First-principles data

We ran DFT-LDA on rock-salt ZrC (Fm-3m) and found that its density of states within about 0.4 eV of the Fermi energy is 0.159 states/eV per atom.
In experiments on unstrained ZnS (F-43m), the volume is 20.51 Å³/atom (diffraction). We ran Stillinger-Weber (force field) on zinc-blende ZnS (F-43m) (+2.4% biaxial strain in the (001) plane) and found that its atomic volume is 20 A^3/atom.